Calculated properties

compound  symmetry  case  experiment  theory  remark  result
FeNi5As  P4/mmm  at 5 GPa  -  DFT (PBEsol)  -  volume 11.4 Å³/atom
Zn2OCl2  Fddd  -  -  hybrid DFT (HSE06)  -  volume 17.5 Å³/atom
LuGaCl6  C2  -  -  r²SCAN+D3(BJ)  -  calculated band gap 4.09 eV
Cu3Mo13  Amm2  +2.25% shear strain between [100] and [001]  -  DFT (r2SCAN)  -  density of states within about 0.4 eV of the Fermi level 0.769 states/eV per atom; energy relative to the unstrained cell 2.428 meV/atom; shear stress 2.307 GPa
Pb3Ti2SnO9  No. 8  -3% [001] uniaxial strain  -  DFT (PBEsol)  -  electron effective mass 1.27 m_e
RbBi2  Fd-3m  -  -  DFT (r2SCAN)  -  bulk modulus 33 GPa
SrMnPb  P4/nmm  -  -  SevenNet-0 (machine-learned potential)  not the ground state  lowest optical phonon at the zone centre (negative if imaginary) 38.46 cm⁻¹
ZrPd8  No. 139  -  -  EAM (force field)  -  elastic constant C44 53.50 GPa; Poisson's ratio (Hill average) 0.395; longitudinal speed of sound in a polycrystal 4.236 km/s; transverse speed of sound in a polycrystal 1.767 km/s; elastic Debye temperature 237.5 K
CoPtIr2Ge2Si6  No. 6  -  -  hybrid DFT (HSE06)  -  volume 15.1 Å³/atom
gray As  R-3m  -  volume 21.52 Å³/atom (299 K, diffraction)  DFT-LDA  -  volume 20.5 Å³/atom
La2Pt2Pd4B  No. 139  +2% (001) biaxial strain  -  DFT (r2SCAN)  -  density of states within about 0.2 eV of the Fermi level 0.477 states/eV per atom; energy relative to the unstrained cell 7.158 meV/atom; mean in-plane stress, positive in tension 2.801 GPa
ordered W0.25Mo0.75Se2  No. 187  -3% (0001) biaxial strain  -  DFT (r2SCAN)  -  calculated smallest direct gap 1.815 eV